Task: estimate the AFQMC result for rock salt AgCl (#225).
Answer: volume 21 Å³/atom
When AgCl (Fm-3m) is measured, the volume is 21.33 Å³/atom (diffraction).

Q: What does SevenNet-l3i5 (machine-learned potential) give for PbSr2O4 (#139)?
A: The volume is 17 Å³/atom.
In the lab, PbSr2O4 (Pbam) shows a volume of 15.47 Å³/atom (diffraction).

Q: What does PET-MAD-S 1.6 (machine-learned potential) give for NbWHfC3 (P3m1)?
A: The volume is 14 Å³/atom.

Task: estimate the r²SCAN+D3(BJ)-ATM result for CCl2F2 (#43) (at 3 gigapascals).
Answer: volume 16 Å³/atom

Q: What does LDA give for CaIrB (P-6m2)?
A: The volume is 16 Å³/atom.

Task: estimate the r²SCAN result for InAgRh2 (#123).
Answer: volume 16 Å³/atom

Task: estimate the r²SCAN result for B5P2AsBi2 (C2) (at 10 GPa).
Answer: volume 14 Å³/atom

Task: estimate the AM05 result for CaCu (Pm-3m).
Answer: volume 22 Å³/atom

Q: What does PBEsol give for HgCd2Se3 (#9)?
A: The volume is 28 Å³/atom.

Task: estimate the PET-OMAD-S (machine-learned potential) result for Zn2Mg3O5 (#166) (+0.8% (0001) biaxial strain).
Answer: volume 10 Å³/atom

Q: What does HSE06 give for Zn5Ni (#155)?
A: The volume is 14 Å³/atom.

Q: What does HSE06 give for TiCdSO6 (#149)?
A: The volume is 11 Å³/atom.

Q: What does PBEsol give for Ti5AlC2 (P-6m2)?
A: The volume is 14 Å³/atom.

Task: estimate the BEEF-vdW result for La2GaTe (Cmcm).
Answer: volume 32 Å³/atom

Task: estimate the BEEF-vdW result for CdLaLuSiO6 (R3).
Answer: volume 12 Å³/atom

Task: estimate the r²SCAN result for In3Na2Br4Cl (#12).
Answer: volume 31 Å³/atom

Task: estimate the OFR2 result for Sr3Au2Mg2P4 (P-3m1).
Answer: volume 23 Å³/atom

Q: What does PET-OMat-S (machine-learned potential) give for Ag2Ga2S3Te (C2) (+1.5% biaxial strain in the (010) plane)?
A: The volume is 25 Å³/atom.

Q: What does PBEsol give for NiAs-type TiAs (#194)?
A: The volume is 17 Å³/atom.

Q: What does r²SCAN give for Ga4InSb5 (#160) (at 1.5 gigapascals)?
A: The volume is 29 Å³/atom.

Task: estimate the PBEsol result for Al2In2AsSb3 (#160).
Answer: volume 30 Å³/atom

Q: What does PBEsol give for η-Mn3N2 (I4/mmm)?
A: The volume is 9 Å³/atom.

Task: estimate the mBEEF result for BaLiSeH (#129).
Answer: volume 24 Å³/atom

Task: estimate the PET-MAD-S 1.6 (machine-learned potential) result for In2GaAl3P6 (C222).
Answer: volume 22 Å³/atom